Calculated properties

Within AMSET without the carriers' screening of phonons (r2SCAN's bands fitted to HSE06's, with spin-orbit coupling), SnS2 (stannic sulfide) (Fd-3m) is found to have a Fröhlich scattering fraction for holes in the impurity-free crystal at 900 K of 91 %, a ratio of the maximum p-type power factor along the best axis to the worst-axis power factor at the same carrier concentration (AMSET, 900 K) of 1.0, an AMSET best-axis power factor S²σ at optimal hole doping at 900 K of 17.1 μW/(cm K²), an AMSET electrical conductivity at 900 K for a hole concentration of 10¹⁹ cm⁻³ of 3 S/cm and a μ_p from AMSET at 900 K and 10¹⁹ holes/cm³ of 2 cm²/Vs.
tin tantalum selenide (Sn3TaSe2) (P63/mmc) was studied in r2SCAN, from the optical spectrum, where its plasma frequency ω_p of the free electrons equals 5.43 eV.
Within HSE06, TaCaSi4C2N5 (Cmc21) is found to have a calculated lowest direct bandgap of 2.22 eV.
vanadium molybdenum oxide (V2Mo2O11) (P1) was studied in an optimally tuned hybrid (PBE-based), where its optimally tuned short-range exact-exchange fraction equals 19.1 % and its spread of the Wannier function used for tuning equals 1.09 Å².
Within DD-r2SCANH, Be2Si2C3 (P42/nmc) is found to have a calculated VBM–CBM gap of 1.95 eV.
Within r²SCAN, hafnium tantalum oxide (HfTa3O6) (R-3) is found to have an atomic volume of 13.9 Å3/atom.
Within HSE06, LaAsF (Cmce) is found to have a calculated VBM–CBM gap of 0.45 eV.
Within r²SCAN, the (101) surface plane of Zn3HgAg2Tl2As4Se12 (P1) is found to have a γ_surf of 0.34 J m⁻².
Within r²SCAN, Zr3B4N (P-6m2) (spin-orbit: if heavy) is found to have a line resistivity at 8 nm linewidth and 300 K (square cross-section, r2SCAN with any spin-orbit coupling correction) of 47.4 micro-ohm cm.
Within r²SCAN, thallium copper zirconium telluride (TlCuZrTe3) (Cmcm) is found to have a formation energy from the elements of -0.69 eV/atom.
Within r²SCAN, TiNb3V7Mo intermetallic (P3m1) is found to have a clean-limit λ_L (r2SCAN, SOC-corrected where applicable) of 100 nm, a coherence length ξ of the defect-free superconductor from r2SCAN, with any correction for spin-orbit interaction of 328 nm, a product λ⟨ω²⟩ of EPC constant and mean square phonon frequency in r2SCAN, with any SOC correction of 246 meV², a r2SCAN logarithmically averaged phonon energy ħω_log, with the spin-orbit coupling correction if any of 20.5 meV and a superconducting thermodynamic critical field B_c at T = 0 K of 8 mT.
The (11-20) surface plane of cadmium beryllium selenide (CdBe5Se6) (R3) was studied in r²SCAN, where its γ_surf equals 0.42 J m⁻².
Within strained cells' stresses (r2SCAN+rVV10), AuAgSb2Te2 (Cc) (temperature: 300, bands: hse06, carriers: holes, doping: 19) is found to have an AMSET input longitudinal modulus of 63 GPa.
Within r²SCAN, SrSbO3 (P21/c) is found to have a total magnetic moment per atom of 0.00 μ_B/atom.
Sr3PtAs2 (R-3c) was studied in HSE06, where its calculated lowest direct bandgap equals 1.95 eV and its ρ equals 5.54 g/cm^3.
Within r²SCAN, yttrium scandium nitride (YSc2N3) (P-3m1) is found to have a total magnetic moment per atom of 0.00 μ_B/atom.
Within r²SCAN, Lu3CaCO3 (I4132) is found to have a transparency bandwidth above the lowest plasmon energy of 0.00 eV, a width of the hyperbolic energy window of 0.00 eV, a chroma C* of 10, a CIE 1976 lightness (L*) of 39, an a* value of 1 and a CIELAB b* of -10.
Within HSE06, AlInAuCuTe4 (I-4) is found to have a calculated lowest direct bandgap of 0.77 eV.
Within r²SCAN, LiIr2Al4 (R-3m) is found to have a total magnetic moment per atom of 0.00 μ_B/atom.
Within r²SCAN, AlSb2O6 (P42/mnm) is found to have a total magnetic moment per atom of 0.00 μ_B/atom.
Within a photodiode's simulation (drift-diffusion, with HSE06's gap and AMSET on r2SCAN's bands), zirconium tin oxide (ZrSnO4) (P2/c) (wavelength: 193, thickness: 1200, diameter: 40, bias: 3, gap: HSE06, bands: semilocal) is found to have a photodetector bandwidth of 9.54 GHz, a QE at 193 nm of 100 %, a bandwidth-efficiency product of 9.54 GHz and a saturation current density J_sat of 1691.7 A/cm².
Within Boltzmann equation in PET-MAD, on a structure that the potential relaxed and DFT didn't, SrBeAsH (P4/nmm) (temperature: 300, grain: 50) is found to have a κ_l,avg (grain size 50 nm, 300 K, MLIP-BTE) of 7.30 W m-1 K-1.
Within r2SCAN+U, BaZrS3 (barium zirconium trisulfide) (P63/mmc) is found to have a calculated VBM–CBM gap of 0.69 eV. As measured, BaZrS3 (Pnma) has a band gap of 1.94 eV (powder).
Within HSE06+D3, AsP (Cmc21) (temperature: 300) is found to have a maximum directional lattice thermal conductivity κ_lat at T = 300 K (BTE with HSE06 force constants) of 37.46 W m-1 K-1, a direction-averaged LTC in the isotopically pure limit at 300 K (phonon BTE at the HSE06 level) of 19.01 W m-1 K-1, a fraction of the scattering of heat-carrying phonons arising from four-phonon (4ph) processes in an HSE06 Boltzmann transport calculation at 300 K of 11.0 %, a Λ_50 at 300 K (phonon BTE, HSE06) of 50.0 nm, an a-axis lattice thermal conductivity at 300 K (BTE, HSE06) of 37.46 W m-1 K-1 and a lattice thermal conductivity along the b axis at 300 K from the Boltzmann transport equation with HSE06 of 4.60 W m-1 K-1.